Q: What does revPBE give for ordered MnZr0.5Ti0.5O3 (R3) (-1.5% (0001) biaxial strain)?
A: The net moment is 0.00 μB/atom.

Task: estimate the LDA result for SbVAs2Cl2 (P3m1) (same cell size and shape as SbNbAs2Cl2).
Answer: net moment 0.07 μB/atom

Q: What does GGA-PBE give for LiFeAs (P4/nmm) (ferromagnetic (110) planes stacked antiferromagnetically)?
A: The net moment is 0.00 μB/atom.

Q: What does GGA-PBE give for CuCrSe2 (R-3m)?
A: The net moment is 0.76 μB/atom.

Q: What does r²SCAN give for Tl5CrO4 (Pmmn)?
A: The net moment is 0.00 μB/atom.

Task: estimate the revPBE result for Fe3Pt2Co3 (P-4m2) (+1% (001) biaxial strain).
Answer: net moment 1.78 μB/atom

Task: estimate the GGA-PBEsol result for W2Rh3Co3 (Amm2) (ε_[001] = +2%, uniaxial).
Answer: net moment 0.18 μB/atom

Task: estimate the HSE03 result for Y3TiO6 (P-62m) (+2% (0001) biaxial strain).
Answer: net moment 0.09 μB/atom

Task: estimate the GGA-PBEsol result for MnSiN2 (Cm) (-1.5% uniaxial strain along [001]).
Answer: net moment 0.00 μB/atom

Q: What does SCAN give for Mn (Im-3m) (at 9 GPa) (remark: doubtful)?
A: The net moment is 0.85 μB/atom.

Task: estimate the optB88-vdW result for TiFe3N (Pm-3m).
Answer: net moment 0.32 μB/atom

Task: estimate the r2SCAN+rVV10 result for ordered Hf0.25Zr0.25Ti0.5Cr2 (P3m1) (same cell size and shape as HfZrTi2W8) (remark: doubtful).
Answer: net moment 1.55 μB/atom

Q: What does GGA-PBEsol give for MnNi3 (P-6m2)?
A: The net moment is 0.40 μB/atom.
When Ni0.75Mn0.25 (Pm-3m) is measured, the saturation moment per atom is 1.02 μB (atomically ordered).

Q: What does GGA-PBE give for D022 VPt3 (ε_[110] = -3%, uniaxial)?
A: The net moment is 0.15 μB/atom.
Measurements on unstrained VPt3 (I4/mmm) find a saturation moment per atom of 0.025 μB (4.2 K, high-field magnetization to 150 kOe).

Task: estimate the GGA-PBEsol result for NiVAsO6 (Cc).
Answer: net moment 0.22 μB/atom

Task: estimate the r²SCAN result for FeAl2O4F (P1).
Answer: net moment 0.21 μB/atom